With MACE-MPA-0 (machine-learned potential), we obtain for Cu₄SiCO₆ (C2, no. 5) a lowest zone-center optical phonon frequency (negative if imaginary) of 56.40 cm⁻¹.

With PET-MAD-S 1.6+D3(BJ) (machine-learned potential), we obtain for In₈P₃As₅ (R3m, no. 160) a lowest zone-center optical phonon frequency (negative if imaginary) of 22.75 cm⁻¹.

With DFT-LDA, we obtain for ZnMg₂O₃ (P3̄m1, no. 164) (+2% biaxial strain parallel to (0001), zero out-of-plane strain) (remark: without LO-TO splitting) a maximum zone-center phonon frequency (no LO-TO splitting) of 605 cm⁻¹.

Calculations on Lu2V3Cu9P7 (Pm) with GGA-PBE yield an atomic volume of 13.6 Å3/atom.

Calculations on Cu2AlSb (Pmn21) with r2SCAN+rVV10 yield a calculated VBM–CBM gap of 0.00 eV.

Calculations on cubic zinc selenide with r2SCAN+D4 yield an atomic volume of 22.5 Å3/atom. In the lab, ZnSe (F-43m) shows a volume of 22.55 Å³/atom (diffraction).

With MACE-MPA-0 (machine-learned potential), we obtain for double perovskite ZnSr₂TeO₆ (I4/m, no. 87) an atomic volume of 13.1 Å3/atom.

With GGA-PBEsol, we obtain for ScInN2 (R-3m) (-1.5% uniaxial strain along [0001]) an atomic volume of 11.9 Å3/atom.

With SevenNet-l3i5 (machine-learned potential), we obtain for actinium dihydride (AcH₂) (Fm3̄m, no. 225) (-0.75% strain applied along the [111] axis) an E(ε) − E(0) of 0.075 meV/atom and a uniaxial normal stress (compression negative) of -0.196 GPa.

With r2SCAN+D4, we obtain for simple cubic bismuth a bulk modulus B0 of 53 GPa. Measurements on Bi (R-3m) find a bulk modulus of 31 GPa (polycrystal).

Calculations on TaSi5C6 (P3m1) with DFT-LDA (remark: doubtful: it includes the strain energy of another functional's geometry) yield a formation energy from the elements of -0.12 eV atom⁻¹.

With GGA-PBEsol, we obtain for an isolated sheet of Al₂S₂Se a calculated VBM–CBM gap of 0.49 eV.

Calculations on CrTaC2 (P4/mmm) with r2SCAN meta-GGA yield a total magnetic moment per atom of 0.62 μB per atom.

Calculations on Ga₂NP (P6̄m2, no. 187) with rev-vdW-DF2 (remark: doubtful) yield a DOS within ~0.2 eV of EF of 0.066 states/eV per atom.

Calculations on CuFeY (Imma, no. 74) (+2% biaxial strain parallel to (001), zero out-of-plane strain) with CHGNet 0.3.0 (machine-learned potential) yield an E(ε) − E(0) of 6.884 meV/atom and a mean biaxial stress (tension positive) of 3.217 GPa.

Calculations on ZnCa₂N₂ (I4/mmm, no. 139) ((001) biaxial strain, ε = +1.6%) with HSE06@PBE yield a calculated VBM–CBM gap of 1.90 eV. Measurements on unstrained ZnCa2N2 (crystalline ZnCa2N2, I4/mmm) find a band gap of 1.6 eV (powder).